r2SCAN meta-GGA gives Sc3SbSe2 (C2/c) a plasma frequency ω_p of 3.89 eV, a v_F,rms of 4.92 ×10⁵ m/s, a ρ_0 × λ of 17.0 ×10⁻¹⁶ Ω m², a plasma frequency along the direction where it is lowest of 3.29 eV, a largest principal value of ω_p of 4.34 eV and a resistivity–mean free path product along the best axis of 14.2 ×10⁻¹⁶ Ω m². r2SCAN+U+rVV10 predicts that Rb₃Ag₂VBr₉ (P3̄m1, No. 164) has a net magnetic moment μ of 0.2 Bohr magnetons per atom. r2SCAN+rVV10 predicts that TlYIn2I6 (R3) has a V_zz(Tl) of 5.46 ×10²¹ V/m², a η_Q(Tl) of 0.00, a V_zz(Y) of -0.065 ×10²¹ V/m² and a η_Q(Y) of 0.00. r2SCAN meta-GGA gives La₃CO₂ (P3̄m1, No. 164) a La–O nearest-neighbor distance of 2.51 angstrom and a La–C nearest-neighbor distance of 2.62 angstrom. r2SCAN+SOC predicts that BaCuAsSe₃ (P2₁/m, No. 11) has a r2SCAN band gap with spin-orbit coupling of 0.16 eV. r2SCAN meta-GGA gives YPd₆Au₂ (P4₂/mnm, No. 136) an Y 4d partial density of states at the Fermi level per eV per Y atom of 0.23, a Pd 4d partial density of states at the Fermi level per eV per Pd atom of 0.36 and an Au 5d partial density of states at the Fermi level per eV per Au atom of 0.084. r2SCAN meta-GGA gives La₃Cu₈Zn (P3m1, No. 156) a lightness (L*) of 82, a CIELAB a* of 0.00, a CIE b* of 5 and a metric chroma C*_ab of 5. r2SCAN meta-GGA gives ordered RhGa₀.₅Al₀.₅ (Pmma, No. 51) an interband imaginary permittivity ε″ at 0.5 eV of 14, an interband imaginary permittivity ε″ at 0.75 eV of 20, an interband imaginary permittivity ε″ at 1 eV of 20, an interband imaginary permittivity ε″ at 1.25 eV of 18, an interband imaginary permittivity ε″ at 1.5 eV of 17 and an interband imaginary permittivity ε″ at 2 eV of 13. r2SCAN+rVV10 gives CoSc6Br10 (P-1) a VB1–VB2 splitting in the spin channel of the VBM of 0.01 eV. r2SCAN meta-GGA gives Mn4Co3 (R-3) a Mn–Co nearest-neighbor distance of 2.45 angstrom and a Mn–Mn nearest-neighbor distance of 2.49 angstrom. r2SCAN meta-GGA gives Sc₃Au₂In (P3̄m1, No. 164) a shear modulus of elasticity of 30.3 GPa, an elastic modulus of 82.6 GPa, a ν of 0.36, a density of 8.81 g/cm³, a bulk modulus under hydrostatic loading of 100 GPa and a universal anisotropy index A^U of 0.58. r2SCAN meta-GGA gives Pd₄Pt₃Zn (C2/m, No. 12) an absolute value of the spin moment μ_S at the Pd site (SOC included) of 0.00 μB, an absolute value of the spin moment μ_S at the Pt site (SOC included) of 0.00 μB and a net spin moment with SOC of 0.00 μB per formula unit. r2SCAN shifted to the HSE06 gap+SOC predicts that Fr₂AgBiF₆ (Fm3̄m, No. 225) has a threshold energy for direct absorption of 10 per micrometer of 4.53 eV, a direct optical absorption coefficient α at λ = 589 nm of 0.00 per μm and a maximum theoretical PV efficiency for a 0.5-micrometer-thick absorber (direct absorption only) of 0.0 %. r2SCAN meta-GGA predicts that Sc₄RuCu₂Al (R3̄m, No. 166) has a V_zz(Ru) of 2.34 ×10²¹ V/m², a η_Q(Ru) of 0.00, an absolute value of the nuclear quadrupole coupling constant of ruthenium of 26.1 MHz, a highest zero-field quadrupole resonance frequency of the Ru nuclei of 7.82 MHz, a V_zz(Cu) of -0.60 ×10²¹ V/m² and a η_Q(Cu) of 0.00. r2SCAN meta-GGA gives Mg₃In₁₂Bi (P4/mmm, No. 123) a bare Drude plasma energy of 6.95 eV, a lowest bare plasma energy over all polarisations of 6.16 eV, a lowest volume plasmon energy E_p of 11.27 eV, a localized surface plasmon resonance quality factor −ε_1/ε_2 at 633 nm of 2.4, a solar absorptance α_s (opaque) of 11 % and a visible light transmission (VLT) through a 10 nm film of 14 %. r2SCAN meta-GGA predicts that ordered AgGa₀.₂₅Al₀.₇₅ (C2/m, No. 12) has an Ag 4d partial density of states at the Fermi level per eV per Ag atom of 0.063, a Ga 4s partial density of states at the Fermi level per eV per Ga atom of 0.13, a Ga 4p partial density of states at the Fermi level per eV per Ga atom of 0.32 and an Al 3p partial density of states at the Fermi level per eV per Al atom of 0.29. HSE06 hybrid DFT gives Y₃WO₆(BO₃) (P6₃, No. 173) a calculated lowest direct bandgap of 4.98 eV, a calculated fundamental gap including spin–orbit effects of 4.88 eV and a calculated SOC-corrected minimum direct gap of 4.93 eV. r2SCAN meta-GGA gives TiTa₅Nb₄ (C2/m, No. 12) an elastic stiffness C11 of 242 GPa, an elastic stiffness C12 of 155 GPa, an elastic stiffness C13 of 146 GPa, an elastic stiffness C22 of 249 GPa, an elastic stiffness C23 of 148 GPa and an elastic stiffness C33 of 248 GPa. r2SCAN meta-GGA predicts that Ru₂Zn₃Sn₂ (Pnma, No. 62) has a calculated band-gap energy of 0.0 eV. r2SCAN meta-GGA gives RuAsTe (P21/c) a compression modulus of 131 GPa. r2SCAN+rVV10 predicts that Tb5CuBi3 (P-62m) has a V_zz(Cu) of -5.38 ×10²¹ V/m², a η_Q(Cu) of 0.06, an absolute value of the nuclear quadrupole coupling constant of copper of 28.6 MHz and a highest zero-field quadrupole resonance frequency of the Cu nuclei of 14.3 MHz. r2SCAN+rVV10 predicts that C₁₁H₁₇NO₅ (P2₁, No. 4) has an energy above the hull (EAH) of 255 meV atom⁻¹, a cohesive energy of the solid of 4.52 eV per atom and a density of 1.37 g/cm³. r2SCAN meta-GGA predicts that Ta₃Sb₂S₆ (P6₃/mcm, No. 193) has an average net Bader charge per Ta atom of 1.70 e, an average net Bader charge per Sb atom of 0.49 e and an average net Bader charge per S atom of -1.02 e. r2SCAN+rVV10 gives BaYbCdP2 (Cmc21) a lightness (L*) of 65, a CIELAB a* of -1, a CIE b* of -5 and a metric chroma C*_ab of 5. r2SCAN meta-GGA gives Sc₆C₃S₂ (C2/m, No. 12) a saturation magnetization of 0.051 T and a DOS spin polarization at E_F of -26 %. r2SCAN meta-GGA gives Cu₂GeF₆ (P4₂/mnm, No. 136) an interband imaginary permittivity ε″ at 3 eV of 0.91 and an interband imaginary permittivity ε″ at 5 eV of 0.52. r2SCAN meta-GGA gives ZrS (P4/nmm) a plasma frequency ω_p of 5.89 eV, a v_F,rms of 6.13 ×10⁵ m/s, a ρ_0 × λ of 9.59 ×10⁻¹⁶ Ω m², a plasma frequency along the direction where it is lowest of 2.68 eV, a largest principal value of ω_p of 6.96 eV and a resistivity–mean free path product along the best axis of 7.20 ×10⁻¹⁶ Ω m². r2SCAN meta-GGA predicts that KLaP₂S₆ (P2₁/c, No. 14) has a mean atomic volume of 25 Å³/atom. When KLaP2S6 (P21/c) is measured, the volume is 24.10 Å³/atom (169 K, diffraction). r2SCAN meta-GGA predicts that PbTi4(PO4)6 (R-3) has a P 3p electron count per atom (filled states) of 1.0, a barycentre of the filled part of the P 3p band referenced to the valence band edge E_v of -5.07 eV, an O 2p electron count per atom (filled states) of 5.0 and a barycentre of the filled part of the O 2p band referenced to the valence band edge E_v of -2.77 eV. r2SCAN meta-GGA predicts that MgMnCu₄Ga₂ (P4/mmm, No. 123) has a reflectivity for light of wavelength 450 nm of 51 %, a reflectivity for light of wavelength 550 nm of 49 %, a reflectivity for light of wavelength 633 nm of 53 % and a reflectivity for light of wavelength 650 nm of 54 %. r2SCAN meta-GGA gives PdAu₆In₂ (C2/m, No. 12) an interband imaginary permittivity ε″ at 0.5 eV of 98, an interband imaginary permittivity ε″ at 0.75 eV of 36, an interband imaginary permittivity ε″ at 1 eV of 22, an interband imaginary permittivity ε″ at 1.25 eV of 20, an interband imaginary permittivity ε″ at 1.5 eV of 13 and an interband imaginary permittivity ε″ at 2 eV of 9.9. r2SCAN shifted to the HSE06 gap gives RbScF₄ (Cmcm, No. 63) a threshold energy for direct absorption of 1 per micrometer of 9.23 eV, a calculated absorption onset energy minus bandgap of 0.69 eV, a threshold energy for direct absorption of 10 per micrometer of 9.30 eV, a direct optical absorption coefficient α at λ = 589 nm of 0.00 per μm and a maximum theoretical PV efficiency for a 0.5-micrometer-thick absorber (direct absorption only) of 0.0 %.